Simulation summary

Ga3P2As (P3m1) by DFT (LDA) => volume 20.5 Å³/atom
monoclinic InGaO$_{3}$ (C2/m, no. 12), -0.8% biaxial strain in the (001) plane by DFT-PBEsol => volume 12.3 Å³/atom; vs measured: unstrained InGaO3 (P63/mmc): volume = 11.42 Å³/atom (diffraction)
ordered Cs$_{1.5}$K$_{0.5}$AgSb (Pm, no. 6), +3% biaxial strain in the (001) plane by PET-MAD-S 1.6 (machine-learned potential) => volume 40.3 Å³/atom
cubic perovskite strontium cobaltite by vdW-DF-C09 => volume 10.8 Å³/atom; vs measured: volume = 11.23 Å³/atom (diffraction)
Ca$_{3}$La$_{3}$Sn$_{2}$ (Pmmm, no. 47) by DFT-PBEsol => volume 30.7 Å³/atom
ordered In$_{0.75}$Al$_{0.25}$Sb$_{0.5}$As$_{0.5}$ (C2, no. 5), -0.8% biaxial strain in the (100) plane by DFT-r2SCAN => volume 29.9 Å³/atom
WZ gallium arsenide, -0.75% uniaxial strain along [11-20] by DFT-r2SCAN => volume 22.8 Å³/atom; vs measured: unstrained GaAs (F-43m): volume = 22.59 Å³/atom (diffraction)
calcium monosilicide (P6$_{3}$/mmc, no. 194) by DFT-PBE => volume 25.2 Å³/atom; vs measured: CaSi (Cmcm): volume = 24.22 Å³/atom (diffraction)
rock-salt cesium chloride (Fm-3m, no. 225) by DFT-PBEsol => volume 40.9 Å³/atom; vs measured: volume = 43.24 Å³/atom (diffraction)
In$_{6}$P$_{3}$As$_{2}$Sb (P1, no. 1) by DFT-r2SCAN => volume 28.1 Å³/atom
TaW2Mo3 (Pm), +0.75% uniaxial strain along [100] by PET-MAD-S 1.6 (machine-learned potential) => volume 16.2 Å³/atom
hexagonal diplatinum silicide by PET-OMat-S (machine-learned potential) => volume 14.9 Å³/atom; vs measured: Pt2Si (I4/mmm): volume = 15.49 Å³/atom (diffraction)